First-principles data

rhombohedral Mo5Cr2LuO12 (space group R3, No. 146) by r²SCAN+U => volume 12 Å³ per atom
orthorhombic AuPdV (space group Imm2, No. 44) by r2SCAN meta-GGA => net magnetic moment 0.0 μB per atom
orthorhombic PdCo4Mn3 (space group Amm2, No. 38) by r2SCAN meta-GGA => shear modulus 92 GPa, Young's modulus 232 GPa
orthorhombic InSb (space group Pnnm, No. 58) by r²SCAN+rVV10 => net magnetic moment 0.0 μB per atom
triclinic Rb3K11Se3P4O16 (space group P1, No. 1), temperature: 300, doping: 20 by r²SCAN's bands with HSE06's correction to the gap (without spin-orbit coupling) => calculated band gap of the bands used, negative for an overlap 1.95 eV
cubic NiAs2S4 (space group Fd-3m, No. 227) by r²SCAN+rVV10 => formation energy -0.1 eV per atom
monoclinic LaCI (space group C2/m, No. 12) by r²SCAN+rVV10 => formation energy -1.1 eV per atom
InTiF4 (space group P21) by r²SCAN+U => density 3.57 g/cm³, energy above competing phases 35 meV/atom
monoclinic MnSrGeO5 (space group C2/m, No. 12) by r²SCAN+U => largest atomic moment 2.54 μB, magnetisation 0.00 T, lead of parallel spins over the best other order -4 meV per magnetic atom
hexagonal Si3BP5 (space group P6_3/mmc, No. 194) by r²SCAN+rVV10 => net magnetic moment 0.0 μB per atom
rhombohedral IrZnBa2O6 (space group R-3m, No. 166) by r2SCAN meta-GGA => volume 14 Å³ per atom
ErZrSbO5 (space group C2221), no spin by r²SCAN+rVV10 => density 7.00 g/cm³
MnFe6In4GaO18 (space group Pnnm) by r²SCAN+U+rVV10 => shear modulus 73 GPa, Young's modulus 195 GPa
Fe3Zn3As4 (space group P-6m2) by r²SCAN+rVV10 => largest atomic moment 3.02 μB, size of the spin polarisation at Fermi level 29 %
rhombohedral CuBS2 (space group R3m, No. 160) by HSE06 hybrid DFT => calculated band gap 0.0 eV [expt.: CuBS2 (I-42d): band gap = 3.61 eV (powder, UV-Vis diffuse reflectance)]
cubic ZrSc3GeAs3 (space group Pm-3m, No. 221) by r2SCAN meta-GGA => net magnetic moment 0.0 μB per atom